Simulation summary

- InMn2Ge [P4/mmm]: PBEsol+DMFT maximum PM-phase persistent d-shell moment 2.064 μ_B, maximum short-time (τ = 0) d-shell moment 2.692 μ_B
- AlIn3P4 [R3m]: MS-PBEl formation enthalpy -0.3 eV/atom
- MnO [Cmc21]: r2SCAN0 max. atomic spin moment ms 4.269 μ_B [measured: MnO (phase not stated): ordered moment 4.58 μB (for Mn, type-II antiferromagnetic phase)]
- HfNbFe [Imma]: r2SCAN meta-GGA near-Fermi-level density of states (DOS, window half-width ≈ 0.2 eV) 0.771 states/eV per atom
- Cu2GeS2Se [Imm2]: r2SCAN meta-GGA maximum distance from Ge to its first-shell neighbors 2.463 Å
- AlGaInP3 [P3m1], (0001) biaxial strain, ε∥ = +1.5%, ε⊥ = 0: PET-OMAD-S (machine-learned potential) elastic strain energy 5.273 meV per atom, average in-plane stress (σxx + σyy)/2 (tensile > 0) 2.510 GPa
- Ti3ZrTe8 [R-3m]: r2SCAN+rVV10 (remark: doubtful) near-Fermi-level density of states (DOS, window half-width ≈ 0.4 eV) 0.391 states/eV per atom
- Rh3Nb [Pm-3m]: DFT (PBEsol) V/N 14 Å^3/atom [measured: volume 14.34 Å³/atom (diffraction)]
- Mo2GeSi3 [P4/nmm]: PET-OMAD-S (machine-learned potential) bulk modulus 194 GPa
- Zr2N [P-3m1]: PET-OMat-S (machine-learned potential) formation enthalpy -1.3 eV/atom
- Cu8Ru [I4/mmm], P = 6 GPa: PET-MAD-S 1.6 (machine-learned potential) V/N 11 Å^3/atom
- MgLuCu3Ag [R3m], on the lattice of MgScCu3Ag: r2SCAN+SOC calculated Eg 0.0 eV